Computed values

layered LiCoO2 [R-3m] by PET-OMat-S (machine-learned potential) => V/N 8 Å³/atom [expt.: volume = 8.06 Å³/atom (diffraction)]
B2 ScRu [Pm-3m] by r2SCAN => V/N 16 Å³/atom [expt.: volume = 16.43 Å³/atom (diffraction)]
anatase TiO2 by Buckingham (force field) => V/N 11 Å³/atom [expt.: volume = 12.01 Å³/atom (diffraction)]
cubic CoCuGa2 [Fm-3m] by PBEsol => V/N 12 Å³/atom